Computed values

HSE run on CaIO₆Tl in P312, #149 finished: calculated energy band gap = 3.23 eV
GGA-PBEsol run on AuCu₅ in C2/m, #12, lattice fixed to that of Cu₅In finished: DOS within ~0.2 eV of EF = 0.302 states/eV per atom
optB86b-vdW run on Hg₄S₄TeZn in Imm2, #44 (remark: doubtful: it includes the strain energy of another functional's geometry) finished: formation energy = -0.27 eV atom⁻¹
N12 run on Mg₂NbPd₃ in P4/mmm, #123, -1% (100) biaxial strain finished: average volume per atom = 15.4 Å³/atom
MACE-MPA-0 (machine-learned potential) run on Fe₃Pb in P6₃/mmc, #194 finished: lowest zone-center optical phonon frequency (negative if imaginary) = 62.98 1/cm
HISS+SOC run on S₂Se₅Sn₄Te in P3m1, #156 finished: calculated energy band gap = 0.00 eV
LDA run on CaGe₄Ir₄Sr in Cmmm, #65 finished: formation energy = -0.67 eV atom⁻¹
MACE-MPA-0 (machine-learned potential) run on LaIn2Al2 in I4/mmm finished: average volume per atom = 24.6 Å³/atom
PET-OMat-S+D3(BJ) (machine-learned potential) run on Cd3ZnSTe3 in P3m1 finished: lowest zone-center optical phonon frequency (negative if imaginary) = 19.98 1/cm
PET-MAD-S 1.6 (machine-learned potential) run on Hf2GaBi3 in P-4m2 finished: Hill shear modulus = 40.68 GPa, E_Hill = 104.1 GPa, C11 = 112.5 GPa, C12 = 65.03 GPa, C13 = 52.35 GPa, C33 = 143.3 GPa
HSE run on TiYZr in P3m1, #156 finished: DOS within ~0.2 eV of EF = 1.264 states/eV per atom, ⟨vF⟩ = 2.627 10⁵ m/s
r²SCAN run on AgCsPo in P4/nmm, #129, +1% (001) biaxial strain finished: calculated energy band gap = 0.83 eV
HSE03 run on C₂InSiV₄ in P-6m2, #187, lattice fixed to that of V₄InGaC₂ finished: DOS within ~0.2 eV of EF = 0.476 states/eV per atom
GGA-PBEsol run on LaPPt in P-6m2, #187 finished: formation energy = -1.42 eV atom⁻¹
r²SCAN run on calcium titanate-type magnesium aluminium oxide, under uniaxial strain of +0.75% in the [100] direction finished: average volume per atom = 8.6 Å³/atom; vs experiment: unstrained MgAl2O4 (Fd-3m): volume = 9.45 Å³/atom (diffraction)
r2SCAN+rVV10+SOC run on ClI₃Sb₄Te₄ in Cm, #8 (remark: doubtful: it includes the strain energy of another functional's geometry) finished: formation energy = -0.41 eV atom⁻¹
GGA-PBEsol run on Lu4O in Pm-3m finished: lowest zone-center optical phonon frequency (negative if imaginary) = 110.5 1/cm, electron-phonon coupling strength λ = 0.660, 300 K electron mean free path = 2.196 nm
PET-MAD-S 1.6 (machine-learned potential) run on NbCu2Pt in P4/mmm finished: average volume per atom = 14.4 Å³/atom
PET-OMAD-S (machine-learned potential) run on AgBr₅ISr in P1, #1 finished: Hill shear modulus = 4.71 GPa, E_Hill = 12.31 GPa, maximum phonon frequency at Γ (simulation cell) = 206.9 1/cm, formation energy referenced to the P-1 phases of SrAgBr₆ and SrAgI₆ = 20.52 meV per atom, VRH Poisson's ratio = 0.306, longitudinal sound velocity vl (polycrystalline) = 2.026 km s⁻¹
GGA-PBEsol run on AuIrS₂ in R-3m, #166, under uniaxial strain of -2% in the [0001] direction finished: strain energy = 6.058 meV per atom, σ (uniaxial, tension positive) = -5.113 GPa
r2SCAN+rVV10 run on Si₂TiZr₂ in P4/mbm, #127, lattice fixed to that of TiTa₂Si₂ finished: DOS within ~0.2 eV of EF = 0.830 states/eV per atom
r2SCAN+SOC run on KIn2 in Imma finished: calculated energy band gap = 0.00 eV
M05 run on As₂GaIn in Cm, #8 finished: calculated lowest direct bandgap = 1.344 eV; vs experiment: Ga0.5In0.5As (alloy, F-43m): band gap = 0.75 eV
GGA-PBEsol run on RbICl₂ (rubidium dichloroiodate) in P6₃/mmc, #194 finished: directionally averaged hole effective mass (harmonic mean) = 2.076 m_e, C11 = 10.25 GPa, C12 = 6.76 GPa, C13 = 8.22 GPa, C33 = 16.64 GPa